First-principles data

Within rSCAN, wurtzite GaN (space group P63mc) (+1% biaxial strain in the (0001) plane, other dimensions held) is found to have a theoretical lowest direct band-gap energy E_dir of 2.163 eV. Experimentally, unstrained GaN (wurtzite, P63mc) has a band gap of 3.5 eV. Within WC, SrLuAl4Ge4 (space group No. 10) (remark: doubtful: it includes the strain energy of another functional's geometry) is found to have a formation enthalpy of -0.42 eV atom⁻¹. rock-salt lead monoselenide was studied in DFT (PBE), where its average volume per atom equals 30.1 Å³ per atom. In the lab, it shows a volume of 28.71 Å³/atom (diffraction). Within PET-OMAD-S (machine-learned potential), a nanosheet of Sn3Se5S (+2% biaxial strain in its plane) is found to have a strain-induced change in total energy of 7.593 meV/atom and an average in-plane stress (tensile positive) of 1.407 N/m. A nanosheet of niobium(IV) selenide (+3.6% biaxial strain in its plane) was studied in DFT (PBEsol) (remark: without LO-TO splitting), where its maximum zone-center phonon frequency (no LO-TO splitting) equals 268 1/cm. Within DFT (PBE), Ni5Zn2Al3 (space group No. 123) (+2% biaxial strain in the (100) plane, other dimensions held) is found to have a N(E) within ~0.2 eV of EF of 0.517 states/eV per atom, a strain-induced change in total energy of 8.527 meV/atom and an average in-plane stress (σxx + σyy)/2 (tensile > 0) of 5.703 GPa. ScPb2VO6 (space group No. 38) was studied in PET-MAD-S 1.6 (machine-learned potential) (remark: without LO-TO splitting), where its maximum zone-center phonon frequency (no LO-TO splitting) equals 825 1/cm. Within r2SCAN meta-GGA, Sn3Si5C4Ge4 (space group P3m1) is found to have a formation enthalpy of 0.49 eV atom⁻¹. Sc2AgTiN4 (space group No. 187) (-1.5% biaxial strain in the (0001) plane, other dimensions held) was studied in PET-OMAD-S (machine-learned potential), where its strain-induced change in total energy equals 7.292 meV/atom and its average in-plane stress (σxx + σyy)/2 (tensile > 0) equals -6.491 GPa. europium sulphide (space group No. 225) was studied in DFT (PBEsol), where its average volume per atom equals 23.3 Å³ per atom. Measurements on EuS (Fm-3m) find a volume of 26.58 Å³/atom (diffraction). Within PBE+D3(BJ), ordered Mg0.25Cd0.5Hg0.25S (space group No. 1) (P1 order with 56% unlike pairs) (remark: doubtful: it includes the strain energy of another functional's geometry) is found to have a total energy with respect to the Cm-ordered phase of -0.442 meV/atom. ZrPtSi (space group F-43m) was studied in PET-OMat-S+D3(BJ) (machine-learned potential), where its average volume per atom equals 18.6 Å³ per atom. Measurements on ZrPtSi (Pnma) find a volume of 16.17 Å³/atom (295 K, diffraction). Within PET-OMat-S (machine-learned potential), NaSbTe2 (space group No. 166) is found to have a bulk elastic modulus of 28 GPa. ordered Ta0.5Nb0.5N (space group No. 8) (+2.4% uniaxial strain along [001]) was studied in PET-OMAD-S (machine-learned potential), where its average volume per atom equals 11.4 Å³ per atom. Within DFT (PBEsol), CaFeSi2O6 (space group C2/c) is found to have a net magnetization of 0.40 μ_B/atom. Within DFT (PBEsol), AlZrTaC3 (space group No. 5) is found to have a N(E) within ~0.4 eV of EF of 0.186 states/eV per atom.